crystal	space group	system	functional	remark	result	experimental value
Ag<sub>5</sub>F<sub>4</sub>Cl	I4/m, tetragonal	-	PET-MAD-S 1.6 (machine-learned potential)	-	lowest zone-center optical phonon frequency (negative if imaginary) -39.46 cm-1	-
Ag<sub>6</sub>GeSO<sub>8</sub>	I4<sub>1</sub>/amd, tetragonal	applied [100]–[001] shear of +1.5%	SCAN+rVV10	doubtful: the cell isn't fully relaxed	strain-induced change in total energy 0.206 meV atom⁻¹; σ<sub>shear</sub> 0.476 GPa	-
ZrRuMnAl	F-43m, cubic	-	PBEsol	-	calculated electronic band gap 0.00 eV	-
Sn<sub>3</sub>Cl<sub>2</sub>Br<sub>4</sub>	P-3m1, trigonal	-	LDA	-	threshold energy for strong absorption (10 per micrometer) 2.928 eV; reflectance R at λ = 589 nm 22.36 %; n(589 nm) 2.793; extinction coefficient at 589 nm 0.042; n(193 nm) 0.842; extinction coefficient at 193 nm 1.805	-
AgIrPt4Al8	P2/m	-	PBEsol	without LO-TO splitting	highest Γ-point phonon frequency 395 cm-1	-
Pd<sub>6</sub>Mn<sub>5</sub>Fe	C2/m, monoclinic	-	PBEsol	not the ground state; doubtful: the run may have ended in a false, metastable or unconverged electronic or spin state	magnetization M 2.01 μB/atom	-
CrTa<sub>4</sub>NbSi<sub>6</sub>	P2/m, monoclinic	-	PBEsol	-	volume per atom 16.1 Å^3/atom	-
VCrFe<sub>4</sub>Pt<sub>18</sub>	I4/mmm, tetragonal	(001) plane strained biaxially by -0.8%	PBEsol	not the ground state	lattice parameter a 5.417 Å; lattice constant c 23.38 Å; density 18.58 g/cm3; average nearest-neighbor distance 2.706 Å; shortest Pt–X distance (X in the first shell) 2.703 Å; distance from Pt to its farthest first-shell neighbor 2.753 Å	-
YGa3B4O12	R32	at 16 GPa	CHGNet 0.3.0 (machine-learned potential)	-	volume per atom 9.1 Å^3/atom	-
CuCd<sub>2</sub>GaS<sub>4</sub>	I-42m, tetragonal	uniaxial strain ε = -1.5% along [001]	GLLB-SC	-	directional harmonic mean hole mass ⟨1/m<sub>h</sub>*⟩⁻¹ 0.814 m0	-
C<sub>12</sub>H<sub>6</sub>Se<sub>6</sub>	C2/c, monoclinic	-	rVV10	-	volume per atom 15.3 Å^3/atom	volume = 16.01 Å³/atom (295 K, diffraction)
alpha-Bi<sub>2</sub>SeO<sub>5</sub>	-	applied [001]–[100] shear of +5.4%	DD-RSH-CAM	-	calculated minimum direct energy gap 5.025 eV	-
CdTaNi<sub>2</sub>	P4/mmm, tetragonal	-	PBEsol	-	density of electronic states g(E) within roughly 0.2 eV on either side of the Fermi level 0.505 states/eV per atom; mean magnitude of the group velocity on the Fermi surface 4.037 10⁵ m/s; Hill-averaged shear modulus G<sub>H</sub> 57.03 GPa; Hill-averaged Young's modulus 151.8 GPa; elastic constant C<sub>11</sub> 215.8 GPa; elastic constant C<sub>12</sub> 152.2 GPa	-
ordered In<sub>0.75</sub>Ga<sub>0.25</sub>As<sub>0.5</sub>Sb<sub>0.5</sub>	Pmm2, orthorhombic	uniaxial strain ε = +0.5% along [010]	r2SCAN	-	strain-induced change in total energy 0.200 meV atom⁻¹; tension-positive uniaxial stress 0.377 GPa	-
TaWRh<sub>4</sub>Ni<sub>2</sub>	C2, monoclinic	-	r2SCAN	-	volume per atom 13.5 Å^3/atom	-
Ca3Cu2Zn2P4	P-3m1	-	r2SCAN0	doubtful	calculated minimum direct energy gap 2.057 eV	-